* pyrite-type PdSe₂, (010) surface plane, film thickness 9.4 Å: LDA E_vac − EF 4.96 eV; vs experiment: PdSe2 (puckered pentagonal layered, Pbca): work function = 4.88 eV (film, 20 layers, Kelvin probe force microscopy)
* HfNb₅N₆ (C2/m): SevenNet-0 (machine-learned potential) formation enthalpy -1.16 eV atom⁻¹
* Ge₃N₂O₃ (Cmcm): MACE-MPA-0+D3(BJ) (machine-learned potential) formation enthalpy -1.03 eV atom⁻¹
* SiP, 2D form: PBE+D3(BJ) E_vac − E_CBM 4.10 eV
* Ba₄ZnCd₃O₄Se₄ (Pm): PBE formation enthalpy -1.56 eV atom⁻¹
* ordered Zr₀.₂₅Ti₀.₇₅O₂ (Cm): HSE06 calculated maximum bandgap in the neighbourhood of the Fermi energy 3.746 eV, calculated E_gap (HOMO-LUMO) 3.746 eV
* SrCu₂Ga (R3̄m), (112̄0) surface plane, film thickness 8.4 Å: PBE+D4 E_vac − EF 3.60 eV
* NaMoO₂ (R3̄m), (112̄0) surface plane, film thickness 4.2 Å: LDA E_vac − EF 2.83 eV